Q: What does SevenNet-0 (machine-learned potential) give for WPbBa2O6 (I4/m)?
A: The min. optical phonon freq. at Γ (imag. as negative) is -66.01 cm^-1.

Task: estimate the PBEsol result for MnP-type NiSi (-2% [001] uniaxial strain).
Answer: theoretical electronic band gap 0.00 eV
In the lab, unstrained NiSi (Pnma) shows a band gap of 0 eV (a metal, no gap).

Task: estimate the GLLB-SC result for Al3InP2As2 (Pmm2) (+0.8% [100] uniaxial strain).
Answer: electron effective mass m* 0.31 m_e

Q: What does PBE+D3(BJ) give for InGa3O6 (Cm)?
A: The electron effective mass m* is 0.22 m_e.

Q: What does PBE give for Co2Nb4C (Fd-3m)?
A: The a-axis lattice constant is 11.71 Å.
Experimentally, it has a = 11.63 Å (eta (filled Ti2Ni type)).

Q: What does r²SCAN give for face-centered cubic W?
A: The average volume per atom is 16.3 Å³/atom.
Experimentally, W (Im-3m) has a volume of 15.85 Å³/atom (diffraction).

Q: What does SevenNet-0 (machine-learned potential) give for Ba2Ag2PSb (P-6m2)?
A: The Hill-averaged shear modulus GH is 17.60 GPa, the Hill Young's modulus EH is 46.88 GPa, the elastic stiffness c11 is 79.96 GPa, the elastic stiffness c12 is 47.32 GPa, the elastic stiffness c13 is 28.13 GPa and the elastic stiffness c33 is 61.60 GPa.

Task: estimate the PBEsol result for In4As3Sb (Cm) (-0.8% [100] uniaxial strain).
Answer: E_strain 0.476 meV atom⁻¹ and axial stress under uniaxial loading (tensile positive) -0.628 GPa